{"formula": "HfSeH2", "sg": "Pmn21", "case": "+2% uniaxial strain along [100]", "xc": "r²SCAN+SOC", "volume per atom [A^3/atom]": 12.1}
{"formula": "Al2GaSb3", "sg": "Imm2, orthorhombic", "xc": "r²SCAN+SOC", "volume per atom [A^3/atom]": 29.3}
{"formula": "AgAsGa2Te2", "sg": "I-4m2, tetragonal", "xc": "DFT-PBEsol", "volume per atom [A^3/atom]": 27.3}
{"formula": "As2In5P2Sb", "sg": "R3m, rhombohedral", "xc": "DFT (LDA)", "volume per atom [A^3/atom]": 27.7}
{"formula": "AlAu3Sc4", "sg": "R-3m, rhombohedral", "case": "at p = 3 GPa", "xc": "DFT-HSE06", "volume per atom [A^3/atom]": 19.0}
{"formula": "ordered MnS0.75Se0.25", "sg": "Cm, monoclinic", "xc": "DFT-PBEsol", "remark": "not the ground state", "volume per atom [A^3/atom]": 21.4}
{"formula": "Cu2O3Pb", "sg": "Cmmm, orthorhombic", "xc": "r²SCAN-L", "volume per atom [A^3/atom]": 13.8}
{"formula": "AgAl2NiRu", "sg": "I4mm, tetragonal", "xc": "DFT-r2SCAN", "volume per atom [A^3/atom]": 13.6}
{"formula": "Re4S3Se5", "sg": "P3m1", "xc": "HSE06+D3(BJ)", "volume per atom [A^3/atom]": 17.4}
{"formula": "NaScOsH6", "sg": "F-43m", "case": "at 8 GPa", "xc": "DFT-r2SCAN", "volume per atom [A^3/atom]": 7.9}
{"formula": "Au2CuInSb2", "sg": "P-4m2, tetragonal", "xc": "r²SCAN-L", "volume per atom [A^3/atom]": 23.3}
{"formula": "MgTe", "sg": "R-3m, rhombohedral", "xc": "HSE06+D3(BJ)", "volume per atom [A^3/atom]": 30.5, "experimental value": "MgTe (P63mc): volume 33.00 Å³/atom (diffraction)"}